orthorhombic Sr3SnSeS3 [Pmn21]; HSE; cell volume per atom 27.6 Å³/atom
orthorhombic Ca3SnH2 [Cmcm]; HSE; calculated lowest direct bandgap 0.56 eV; calculated band gap including spin-orbit coupling 0.51 eV; ρ_calc 3.02 g/cc; energy above the convex hull of competing phases -30 meV/atom
tetragonal Ca3BN4 [P4/mmm]; GGA-PBEsol; E_f -1.04 eV per atom
trigonal BiTeBr [P3m1]; r²SCAN+D4; E_f -0.56 eV per atom [measured: formation enthalpy = -127.2 kJ/mol (298 K, from decomposition vapour pressure data)]
trigonal LiPbSb2 [P-3m1]; r²SCAN; magnetic moment 0.00 μB per atom
tetragonal CsInSe2 [I-4m2]; r²SCAN+rVV10; magnetic moment 0.00 μB per atom
orthorhombic K2SiP2 [Ibam]; r²SCAN; pressure coefficient of the mean refractive index 12.80 10⁻³ per GPa; maximum stress-optic constant C 31.68 per TPa; max. AOFM for longitudinal acoustic waves 20.53 10⁻¹⁵ s³/kg; max. Brillouin FOM (n⁷p²/ρv) 1008.7 10⁻⁹ m² s/kg
tetragonal Nb3Si2 [P4/mbm]; linear response in PBEsol; electron-phonon coupling constant λ 0.67
monoclinic Li2BAsO4 [P21]; r²SCAN; ρ_calc 2.79 g/cc; cohesive energy of the solid 5.04 eV per atom
monoclinic Sr3Si2N2 [P21/m]; r²SCAN; magnetic moment 0.00 μB per atom
tetragonal LiCuI2 [I-42d]; GGA-PBEsol; magnetic moment 0.00 μB per atom
YPtGe [Pnma]; r²SCAN; width of the spectral range with hyperbolic behavior 0.00 eV; chroma √(a*² + b*²) 5; lightness in CIE L*a*b* colour space 71; CIELAB a* -1; CIELAB b* 5; lowest of the three principal plasma energies 3.62 eV
LiTiPdIn [F-43m]; r²SCAN; magnetic moment 0.00 μB per atom
CaGeP2S6 [Pc]; r²SCAN; highest piezoelectric coupling k² for thickness-shear vibration 7.6 %; maximum effective transverse piezoelectric coefficient e31,f 0.43 C/m²; highest thin-film figure of merit for energy harvesting (e31,f²/ε) 1.6 GPa
orthorhombic KNb2S4 [Pmm2]; r²SCAN; E_f -1.43 eV per atom
monoclinic BaCu2O2 [C2/m]; r²SCAN; largest principal effective mass of holes 5.87 mₑ; m*_DOS,h 1.28 mₑ; energy separation to the next band at the valence band maximum 0.76 eV; minimum splitting between the top two valence bands near the VBM 0.67 eV